Simulation summary

Cu2CdO4 (I41/amd) was studied in SevenNet-0 (machine-learned potential), where its elastic stiffness constant C44 equals 14.98 GPa, its polycrystalline Poisson's ratio ν (Hill average) equals 0.394, its polycrystalline longitudinal sound velocity equals 3.364 km s⁻¹, its polycrystalline shear wave velocity equals 1.405 km s⁻¹ and its θ_D from elastic constants equals 202.6 K.

hexagonal ordered Hf0.5Zr0.5N (P-6m2, No. 187) (+1.6% biaxial strain in the (0001) plane) was studied in PET-OMAD-S (machine-learned potential), where its V/N equals 11.8 Å3/atom.

Within PET-MAD-S 1.6 (machine-learned potential), tetragonal CaC2 is found to have a V/N of 16.2 Å3/atom. In the lab, CaC2 (P-1) shows a volume of 16.32 Å³/atom (diffraction).

Within HSE06@PBE, a sheet of Hf3S4Se2 (-1.5% biaxial strain in its plane) is found to have a calculated smallest valence-to-conduction band gap at the same k-point of 1.831 eV.

orthorhombic FeBaF4 (Cmc21, No. 36) was studied in RPBE, where its total magnetic moment per atom equals 0.67 Bohr magnetons per atom.

hexagonal ZnNaCO3F (P-6m2, No. 187) (at 4 GPa) was studied in GW (G₀W₀@PBE), where its calculated smallest valence-to-conduction band gap at the same k-point equals 4.833 eV.

rhombohedral CoNi3N (R3m, No. 160) was studied in DFT (PBE), where its formation energy from the elements equals 0.25 eV per atom.

trigonal ordered In0.75Ga0.25Se (P3m1, No. 156) (-3% biaxial strain in the (0001) plane, other dimensions held) was studied in PBE+D3(BJ), where its calculated band gap E_g equals 0.78 eV.

Within DFT (PBEsol), A-type Y2O3 (P-3m1, No. 164) (+1% biaxial strain in the (10-10) plane) is found to have an energy difference ΔE with respect to the unstrained lattice of 1.017 meV per atom and an average of the two in-plane principal stresses (tension taken as positive) of 1.322 GPa.

Within DFT (PBEsol), a sheet of InGaS2 (remark: doubtful) is found to have an electron affinity (EA) of 4.21 eV.

monoclinic AgS (C2/c, No. 15) (-2.4% biaxial strain in the (001) plane) was studied in DFT-LDA, where its V/N equals 17.7 Å3/atom.

A freestanding sheet of GeBi2Te4 was studied in DFT-LDA, where its electron affinity (EA) equals 4.41 eV.

Within PBE0@PBE, trigonal Mo2SSe2Te (P3m1, No. 156) (+1.6% biaxial strain in the (0001) plane) is found to have a calculated band gap E_g of 1.37 eV.

Within r2SCAN meta-GGA, hexagonal ordered TaAs0.5P0.5 (P-6m2, No. 187) is found to have a lowest ω_opt(Γ) (< 0 if imaginary) of 153.1 1/cm.

AuAlS2 (P-3m1) was studied in LAK, where its calculated band gap E_g equals 0.92 eV.

orthorhombic Ho2EuO4 (Pnma, No. 62) was studied in PBE+U, where its V/N equals 14.7 Å3/atom.

Within DFT-LDA, hexagonal CoSe (P63/mmc, No. 194) is found to have an electronic DOS in a window of about ±0.2 eV centered on the Fermi energy of 0.924 states/eV per atom.

trigonal MnSr3Ge5O14 (P321, No. 150) was studied in PBE+U, where its V/N equals 14.0 Å3/atom.

Within DFT (PBEsol), cubic In2MgLi (F-43m, No. 216) (at 1.5 GPa) is found to have a V/N of 21.1 Å3/atom.

A freestanding sheet of SnVSe3S (+0.8% biaxial strain in its plane) was studied in RPBE, where its electronic DOS in a window of about ±0.2 eV centered on the Fermi energy equals 0.430 states/eV per atom, its spin polarization around the Fermi energy equals 54.81 % and its largest atomic spin magnetic moment equals 0.952 μB.

Within HSE06 hybrid DFT, BiSe (P63mc) is found to have a calculated band gap E_g of 0.00 eV.

trigonal GaCaGeH (P3m1, No. 156) (-1% biaxial strain in the (0001) plane) was studied in r2SCAN meta-GGA (remark: without LO-TO splitting), where its ω_max(Γ) equals 1244 1/cm.

SnGe (Fmmm) (+4.5% biaxial strain in the (001) plane) was studied in MACE-MPA-0 (machine-learned potential), where its V/N equals 24.3 Å3/atom.

Within r2SCAN meta-GGA, orthorhombic Hg2CdMgTe4 (Pmm2, No. 25) (+0.75% uniaxial strain along [001]) is found to have an a-axis lattice constant of 4.627 angstrom, a unit-cell edge length b of 9.244 angstrom, a length of lattice vector c of 6.556 angstrom, a density of 6.207 g cm⁻³, an average nearest-neighbour interatomic distance of 2.820 angstrom and a smallest first-neighbour distance of mercury of 2.846 angstrom.